Simulation summary

Formula, Symmetry, System, experiment, Method, Remark, Result
Zn2GeSiSb3As, P1, -, -, HSE06, -, formation energy -0.09 eV/atom
ZnWO4, P2/c, "+2.4% uniaxial strain along [001], other dimensions held", -, HSE06, -, theoretical energy band gap 4.41 eV
La2CoNiS6, R-3, -, -, r2SCAN, -, formation energy -1.35 eV/atom
tetragonal Ba3In2O6, I4/mmm, "biaxial ε∥ = -2%, (110) plane", -, PBEsol, without LO-TO splitting, ω_max(Γ) 588 cm⁻¹
wurtzite GaN, P63mc, +1.5% shear strain between [0001] and [1-100], "unstrained GaN (wurtzite, P63mc): band gap = 3.4 eV (optical)", HSE06, -, theoretical energy band gap 3.16 eV
A15 V3Si, Pm-3n, +1.6% uniaxial strain along [111], -, HSE06, without LO-TO splitting, ω_max(Γ) 355 cm⁻¹
tetragonal Mg5Se2Te3, I-4m2, -, -, PBEsol, -, formation energy -0.97 eV/atom
tetragonal Ir2RhV, P4/mmm, "biaxial ε∥ = -2%, (110) plane", -, r2SCAN, -, cell parameter a 3.793 angstrom; c-axis length 3.699 angstrom; density 16.80 g/cm³; average nearest-neighbor distance ⟨dNN⟩ 2.639 angstrom; shortest V–X distance (X in the first shell) 2.639 angstrom; distance from V to its farthest first-shell neighbor 2.725 angstrom
triclinic Al3In2P4Sb, P1, -, -, HSE06, -, formation energy -0.48 eV/atom
tetragonal Cu2O2Sr, I41/amd, -1% strain applied along the [001] axis, -, r2SCAN, -, mean atomic volume 14.6 A^3/atom
tetragonal Au2RhZr, P4/mmm, -, -, HSE06, without LO-TO splitting, ω_max(Γ) 181 cm⁻¹
alpha-Sr2VO4, I4/mmm, "+3% biaxial strain in the (001) plane, other dimensions held", -, r²SCAN+rVV10, -, "near-Fermi-level density of states (DOS, window half-width ≈ 0.2 eV) 0.423 states/eV per atom; spin polarization near EF 99.86 %; largest local magnetic moment (spin contribution) 1.005 μB"
orthorhombic Al2GaGe2IrSc3, Amm2, -, -, LDA, -, formation energy -0.91 eV/atom
orthorhombic H3ISi, Pmn21, -, H3ISi (P21/c): volume = 19.59 Å³/atom (diffraction), r²SCAN+D3(BJ), -, mean atomic volume 19.8 A^3/atom
rhombohedral CGe3, R3m, -, -, LDA, -, "near-Fermi-level density of states (DOS, window half-width ≈ 0.2 eV) 0.162 states/eV per atom; Fermi-surface average of vF 4.506 10⁵ m/s; Voigt–Reuss–Hill shear modulus 49.52 GPa; VRH-averaged elastic modulus E 127.1 GPa; C11 144.8 GPa; C12 60.66 GPa"
tetragonal AlCdGa2La, I-4m2, -, -, LDA, -, theoretical energy band gap 0.00 eV
triclinic AgOS3VZn, P1, -, -, PBEsol, -, electron effective mass 0.73 m₀
orthorhombic MgRh2ZnZr2, Imma, -, -, HSE06, -, formation energy -0.64 eV/atom
HfSiC2, R3m, -, -, SCAN+rVV10, -, formation energy -0.15 eV/atom
In2Al5As4P3, R3m, -, -, HSE06, -, theoretical energy band gap 1.58 eV
orthorhombic Ca3MgO4, Pmmm, -, -, r2SCAN, -, density 3.373 g/cm³; average nearest-neighbor distance ⟨dNN⟩ 2.288 angstrom; cell parameter a 3.289 angstrom; lattice constant b 4.712 angstrom; c-axis length 6.622 angstrom; mean Ca-site bond distance (CN = 6) 2.365 angstrom
tetragonal GaHfIr2, I4/mmm, "biaxial ε∥ = -1.6%, (001) plane", -, HSE06, -, mean atomic volume 15.3 A^3/atom
tetragonal AlAsGa2P2, I-4m2, "biaxial ε∥ = -0.75%, (001) plane", -, DD-RSH-CAM, -, theoretical minimum direct band gap 2.338 eV
tetragonal Ge2V, I4/mmm, -, -, r2SCAN, -, "near-Fermi-level density of states (DOS, window half-width ≈ 0.2 eV) 0.408 states/eV per atom; Fermi-surface average of vF 5.188 10⁵ m/s; direction-averaged Drude plasma frequency 4.729 eV; bare in-plane plasma frequency ωp,ab 5.077 eV; intraband plasma frequency ωp (E ∥ c) 3.942 eV; direction-averaged ρλ 12.79 10⁻¹⁶ Ω m²"
MnHfN2, P3m1, -, -, r2SCAN, "doubtful: a missing or small moment may come from starting with too little spin, or none", "near-Fermi-level density of states (DOS, window half-width ≈ 0.2 eV) 0.536 states/eV per atom; Fermi-surface average of vF 3.199 10⁵ m/s"
tetragonal CuGeInS4, I-4, "biaxial ε∥ = +2%, (100) plane", -, r2SCAN, without LO-TO splitting, ω_max(Γ) 374 cm⁻¹
tetragonal AgHg2InSe4, I-42m, -, -, PBEsol, without LO-TO splitting, ω_max(Γ) 198 cm⁻¹
tetragonal AgHg2InS4, I-42m, +2% strain applied along the [001] axis, -, r2SCAN, without LO-TO splitting, ω_max(Γ) 305 cm⁻¹
tetragonal LaOS, I4/mmm, -, "LaOS (Cmce): band gap = 2.56 eV (powder, diffuse reflectance)", HSE06, -, theoretical energy band gap 3.11 eV
Y8Si5C, I-4, +1.2% biaxial strain in the (001) plane, -, HSE06, -, theoretical energy band gap 0.00 eV
AgAlSe2, P3m1, +1.5% uniaxial strain along [1-100], -, PBEsol, -, lowest Γ-point phonon frequency excluding acoustic modes (imaginary reported as negative) 50.96 cm⁻¹
tetragonal GaNiPt2, P4/mmm, sheared by +4.5% between the [001] and [100] axes, -, HSE12s, doubtful, stress in shear 4.255 GPa